When Mo (Pm-3n) is calculated with r²SCAN, the volume is 15.9 Å³/atom. Experiment gives Mo (Im-3m) a volume of 15.57 Å³/atom (diffraction).